DFT results

Compound  Space group  System  Functional  Remark  Volume per atom [A^3/atom]  experiment
intermetallic NiZn3  I4/mmm, no. 139  -  PET-OMat-S (machine-learned potential)  -  13.1  -
lead cadmium tin telluride (Pb3CdSnTe5)  R3m, no. 160  biaxially strained by +0.8% in the (0001) plane  PET-OMAD-S (machine-learned potential)  -  31.7  -
As2O3 (arsenic trioxide)  R3m, no. 160  -3% axial strain in the [1-100] direction  r2SCAN+D3(BJ)  -  17.8  unstrained As2O3 (P21/c): volume = 16.34 Å³/atom (298 K, diffraction)
alpha-cesium lead bromide  -  -  PBEsol  -  40.7  volume = 40.45 Å³/atom (diffraction)
W2SSe3  Pmm2, no. 25  -  r2SCAN+rVV10  -  20.1  -
intermetallic AgCu2Sn4  R-3m, no. 166  -  PBEsol  -  20.9  -
intermetallic Hf4TiMo  Amm2, no. 38  8 GPa  HSE06  -  19.4  -
Hg3Zn3S4Se2  P3m1  +1.5% uniaxial strain along [11-20]  PBEsol  -  23.4  -
Fe2Pd3Pt3  Fmmm  -  MACE-MPA-0 (machine-learned potential)  -  14.9  -
cobalt copper selenide (Co4CuSe8)  F-43m, no. 216  -  GAM  -  20.3  -
Ti5TaSiC3  P3m1  -  r2SCAN  -  13.5  -
ZrNbC  P-3m1  at 10 GPa  r2SCAN  -  14.8  -
BaSrNi6  R-3m  at 6 GPa  PBEsol  -  16.9  -
yttrium scandium tantalum oxide (Y3Sc3Ta2O14)  C2, no. 5  -  r2SCAN  -  12.5  -
MoBr3 (molybdenum tribromide)  Pm-3m, no. 221  -  AM05  not the ground state  31.8  MoBr3 (Pmmn): volume = 28.70 Å³/atom (298 K, diffraction)
MoNb2Se4Te2  P3m1, no. 156  -1.5% axial strain in the [1-100] direction  r2SCAN+rVV10  -  23.9  -
Ti4SnS6Se4  P3m1  at 0.5 GPa  r2SCAN+rVV10  -  21.0  -
Al2CuS3I  Cm, no. 8  +1.5% axial strain in the [100] direction  PET-MAD-S 1.6 (machine-learned potential)  -  22.5  -
calcium thallium arsenide (CaTl2As2)  P63/mmc, no. 194  -  r2SCAN  -  28.5  -
indium zirconium titanium nitride (InZr4TiN4)  Cm, no. 8  -  PBEsol  -  14.0  -
SrSnO3 (strontium stannate)  Imma, no. 74  +3.6% axial strain in the [010] direction  PBEsol+D3(BJ)  -  13.6  unstrained SrSnO3 (Pnma): volume = 13.07 Å³/atom (diffraction)
intermetallic Ag6HgGa  P4/mmm, no. 123  -  PET-MAD-S 1.6 (machine-learned potential)  -  17.7  -
SnV2S5Te  P3m1  -  r2SCAN+D3(BJ)  -  20.3  -
SrCuSe2  Cmcm  -  MACE-MPA-0 (machine-learned potential)  -  26.7  -
Cu2NdGeP  I4mm, no. 107  -  PBEsol  -  16.0  -
In3BN2P2  P3m1, no. 156  -  AM05  -  17.1  -
intermetallic Ta5W3  Im-3m, no. 229  -  HSE06  -  17.1  -
1T-niobium diselenide  -  -  rev-vdW-DF2  -  21.5  NbSe2 (P-6m2): volume = 21.56 Å³/atom (diffraction)
C4H5F2NO2  P21/c, no. 14  4.5 GPa  rVV10  -  7.7  C4H5F2NO2 (P21/c) at ambient pressure: volume = 9.49 Å³/atom (293 K, diffraction)
hafnium titanium bromide (HfTiBr6)  Fm-3m, no. 225  -  r2SCAN  not the ground state  36.1  -
titanium tantalum boride (TiTa3B4)  Pmm2, no. 25  +2.4% axial strain in the [001] direction  PET-OMat-S (machine-learned potential)  -  11.3  -
barium hafnium arsenide (BaHfAs2)  P63/mmc, no. 194  -  LDA  -  24.7  -